TaVCSi (space group R3m), +0.75% biaxial strain in the (0001) plane | PBE | volume: 13 Å³ per atom
Li3Cl2Br (space group P-6m2) | PBE | lowest optical phonon at the zone centre (negative if imaginary): 15.77 cm⁻¹ | mean electronic relative permittivity: 3.098
NaBa3N (space group P63/mmc), -1% biaxial strain in the (10-10) plane | PBEsol | density of states within about 0.2 eV of the Fermi level: 0.758 states/eV per atom | energy relative to the unstrained cell: 0.776 meV/atom | mean in-plane stress, positive in tension: -0.277 GPa
PbSn2Si (space group #156) | PBE | elastic constant C33: 80.85 GPa | elastic constant C44: 17.91 GPa
Al5Cu3 (space group #6), [100] axis strained uniaxially by +1% | EAM (force field) | volume: 15 Å³ per atom
Hg2MgN2 (space group #164) | PBE | density of states within about 0.2 eV of the Fermi level: 0.471 states/eV per atom | shear modulus (Hill average): 32.13 GPa | Young's modulus (Hill average): 86.23 GPa | elastic constant C11: 134.4 GPa | elastic constant C12: 58.27 GPa | elastic constant C13: 74.21 GPa
MgSiAs2O8 (space group #38), [010] axis strained uniaxially by +1% | PBEsol | mean electron mass: 0.39 electron masses
YAlO3 (space group R-3), +0.5% biaxial strain in the (0001) plane | HSE06@PBE | calculated band gap: 6.6 eV
W7VN8 (space group #156), [0001] axis strained uniaxially by +1.5% | PBEsol | calculated band gap: 0.0 eV
AlGa3N3P (space group #156) | PBEsol | density of states within about 0.4 eV of the Fermi level: 0.064 states/eV per atom
Ir3PtGe4 (space group #6) | PBE | density of states within about 0.2 eV of the Fermi level: 0.369 states/eV per atom
Zr3N4 (space group #220) | LDA | calculated smallest direct gap: 1.591 eV [experimental value: Zr3N4 (cubic Th3P4 type, I-43d): band gap 1.6 eV (direct; spectroscopy combined with theory, soft X-ray spectroscopy)]
orthorhombic PbBaO3, +1% uniaxial deformation along [100], cell otherwise fixed | GLLB-SC (remark: doubtful) | hole mass (harmonic mean over directions): 0.726 m_e
ZrO2 (space group P42/nmc), +3% biaxial strain in the (001) plane | GW (G0W0 from PBEsol) | calculated band gap: 4.9 eV [experimental value: unstrained ZrO2 (tetragonal, P42/nmc): band gap 5.8 eV]
ZrS2, 2D form, under an in-plane biaxial strain of -1% | PBEsol (remark: without LO-TO splitting) | top optical phonon: 350 cm⁻¹
ZnGeN2 (space group R3m), +2.25% shear strain between [11-20] and [1-100] | PBE | mean distance to the nearest neighbour: 1.888 Å | shortest distance from Zn to its first shell of neighbours: 1.983 Å | longest distance from Zn to its first shell of neighbours: 2.120 Å
Ta2O5 (space group #139) | PBE | energy relative to the Cmmm structure: 113.3 meV/atom
MoWSTe3 (space group #156) | rev-vdW-DF2 (remark: doubtful: the gap is so narrow that the bands may be inverted) | mean electron mass: 0.81 electron masses
Hf2Y2O5Se2 (space group #139), 4 GPa | PBE0 | calculated smallest direct gap: 3.696 eV
Zn4HgS5 (space group #160) | PW91 | mean electron mass: 0.14 electron masses
diopside (MgCaSi2O6) (space group #15), (001) plane strained biaxially by -1% | HSE06@PBE | calculated smallest direct gap: 7.355 eV
CdAg7 (space group #65), (010) plane strained biaxially by +1% | PBEsol | volume: 17 Å³ per atom
wurtzite InAs (space group P63mc), +2.4% biaxial strain in the (11-20) plane | PBEsol | energy relative to the unstrained cell: 10.25 meV/atom | mean in-plane stress, positive in tension: 2.438 GPa
PdSe2 (space group Pbca) | optB88-vdW (remark: doubtful: the cell's symmetry or starting geometry may have kept it from a lower structure) | volume: 21 Å³ per atom [experimental value: volume 21.20 Å³/atom (diffraction)]